First-principles data

In3GaSe3S (P3m1) | PBE+D3(BJ) | wavenumber of the lowest-lying optical phonon at the Brillouin zone centre (negative if imaginary) 17.13 cm^-1
orthorhombic BaSrZr$_{2}$O$_{6}$ (Amm2) | PBE | V/N 14.9 Å³/atom
trigonal ZrMoCN (P3m1) | SevenNet-l3i5 (machine-learned potential) | formation enthalpy -0.41 eV atom⁻¹
triclinic W$_{2}$NCl$_{8}$ (P-1) | rev-vdW-DF2 | V/N 24.3 Å³/atom
GeSb2Se4 (R-3m) | r2SCAN (remark: doubtful) | electronic density of states near the Fermi level (within about 0.2 eV) 0.280 states/eV per atom
cubic V$_{3}$Co (Pm-3n) | RPBE (remark: doubtful) | electronic density of states near the Fermi level (within about 0.2 eV) 0.765 states/eV per atom
CaCu5-type SrCu5 (P6/mmm), -3% biaxial strain in the (0001) plane | LDA | V/N 14.4 Å³/atom [experiment: unstrained SrCu5 (P6/mmm): volume = 16.21 Å³/atom (diffraction)]
alpha-Si3N4 (P31c), -0.5% uniaxial strain along [11-20] | PET-OMAD-S (machine-learned potential) | E$_{strain}$ 0.248 meV atom⁻¹ | uniaxial stress (tension positive) -1.560 GPa
Ba4VOs2O12 (R-3m) | PBE+U | largest local magnetic moment (spin contribution) 1.640 μ_B
tetragonal Pb$_{2}$ZrSnO$_{6}$ (P4mm) | r2SCAN | V/N 14.2 Å³/atom
orthorhombic TiSi (titanium monosilicide) (Cmmm), (001) in-plane biaxial strain of +4.5% | LDA | computed E$_{g}$ 0.00 eV [experiment: unstrained TiSi (Pnma): band gap = 0 eV (metallic, no gap)]
KO (P-62m) | PET-OMat-S (machine-learned potential) | V/N 18.9 Å³/atom [experiment: KO (Cmce): volume = 19.10 Å³/atom (diffraction)]